Measurements on CaZn2As2 (P-3m1) find a volume of 21.03 Å³/atom (diffraction). r2SCAN+rVV10 predicts that CaZn2As2 [P-3m1, no. 164] has a V/N of 20.5 Å3/atom.